Computed values

Within HSE06 hybrid DFT, ZrTaAg in P4/nmm is found to have an atomic volume of 19.3 Å^3/atom.
InSn7 in I-42m was studied in DFT-LDA, where its atomic volume equals 26.0 Å^3/atom.
In the lab, MgGa2 (P63/mmc) shows a volume of 19.01 Å³/atom (diffraction). Within HSE06 hybrid DFT, MgGa2 in P6/mmm is found to have an atomic volume of 18.6 Å^3/atom.
Ag2CdSiSe4 in I-42m (-1% uniaxial strain parallel to [001]) was studied in HSE06 hybrid DFT, where its atomic volume equals 25.9 Å^3/atom.
Measurements on unstrained PbO2 (P42/mnm) find a volume of 13.88 Å³/atom (diffraction). beta-PbO2 in P42/mnm (+0.75% uniaxial strain along [100]) was studied in DFT (PBEsol), where its atomic volume equals 14.2 Å^3/atom.
Within DFT (PBEsol), SrCu2SiS3Se in P1 (+1.6% biaxial strain in the (001) plane) is found to have an atomic volume of 20.8 Å^3/atom.
Measurements on unstrained ZnSe (F-43m) find a volume of 22.55 Å³/atom (diffraction). Within DFT (PBEsol), zinc-blende ZnSe in F-43m (+2% equibiaxial strain in (110)) is found to have an atomic volume of 23.0 Å^3/atom.
TiFe2Pb in Fm-3m was studied in HSE06 hybrid DFT, where its atomic volume equals 13.9 Å^3/atom.
Within SG4, CsMg4P2As in P4/mmm is found to have an atomic volume of 25.2 Å^3/atom.
La2AuAl7 in P4mm was studied in DFT-LDA, where its atomic volume equals 20.2 Å^3/atom.
Sn2GePb5 in Pm (+4.5% equibiaxial strain in (001)) was studied in HSE06 hybrid DFT, where its atomic volume equals 40.0 Å^3/atom.
Within DFT (PBEsol), ordered AgGaTe0.5S1.5 in C2 is found to have an atomic volume of 23.1 Å^3/atom.
ordered ZnTe0.75Se0.25 in Cm was studied in r2SCAN meta-GGA (remark: doubtful: this method may have relaxed the cell to another structure than the given one), where its atomic volume equals 30.6 Å^3/atom.
Within HSE06 hybrid DFT, YScCu in P4/nmm is found to have an atomic volume of 23.1 Å^3/atom.
BGa2As2Sb in P3m1 was studied in DFT-LDA, where its atomic volume equals 20.8 Å^3/atom.
ordered Hf0.5Zr0.5PtS3Se in Cm was studied in HSE06+D3(BJ), where its atomic volume equals 20.1 Å^3/atom.
Hg3ZnSe4 in R3m was studied in Stillinger-Weber (force field), where its atomic volume equals 26.6 Å^3/atom.
Within HSE06 hybrid DFT, Sr2BiO2 in I4/mmm is found to have an atomic volume of 23.8 Å^3/atom.
BaCaZnBi2 in Cmc21 (+0.5% equibiaxial strain in (001)) was studied in PET-OMAD-S+D3(BJ) (machine-learned potential), where its atomic volume equals 30.4 Å^3/atom.
Within HSE06+D3(BJ), MoSSe in Cm (+0.75% equibiaxial strain in (100)) is found to have an atomic volume of 17.9 Å^3/atom.
Hf2ZrCrN2 in Amm2 was studied in DFT (PBEsol), where its atomic volume equals 13.8 Å^3/atom.
Experimentally, SrSiO3 (C2/c) has a volume of 14.92 Å³/atom (293 K, diffraction). Within rigid-ion Morse (force field), SrSiO3 in R-3 is found to have an atomic volume of 12.2 Å^3/atom.
Pb4SSe2Te in R3m was studied in PET-MAD-S 1.6 (machine-learned potential), where its atomic volume equals 30.2 Å^3/atom.
SrLa2AlC in P4/mmm was studied in DFT (PBEsol), where its atomic volume equals 27.6 Å^3/atom.
Within DFT-LDA, ordered Mg0.75Hg0.25O in C2/m is found to have an atomic volume of 10.6 Å^3/atom.
Experimentally, LiO (P63/mmc) has a volume of 8.37 Å³/atom (diffraction). LiO in C2/m was studied in PET-OMat-S+D3(BJ) (machine-learned potential), where its atomic volume equals 8.7 Å^3/atom.
Within r²SCAN+D4, RbCaSbI6 in P312 is found to have an atomic volume of 47.1 Å^3/atom.
MgPb2SSe2 in Cmc21 was studied in HISS, where its atomic volume equals 27.5 Å^3/atom.
ZrZnInAl in Pmmm was studied in r2SCAN meta-GGA, where its atomic volume equals 18.3 Å^3/atom.
Within PET-OMat-S (machine-learned potential), Y4N2S2Se in C2/m is found to have an atomic volume of 22.0 Å^3/atom.
Within r2SCAN meta-GGA, PbGe3 in R3m is found to have an atomic volume of 27.3 Å^3/atom.
Within r²SCAN+D4, InGaZnO4 in R3m (+2% uniaxial strain parallel to [0001]) is found to have an atomic volume of 11.6 Å^3/atom.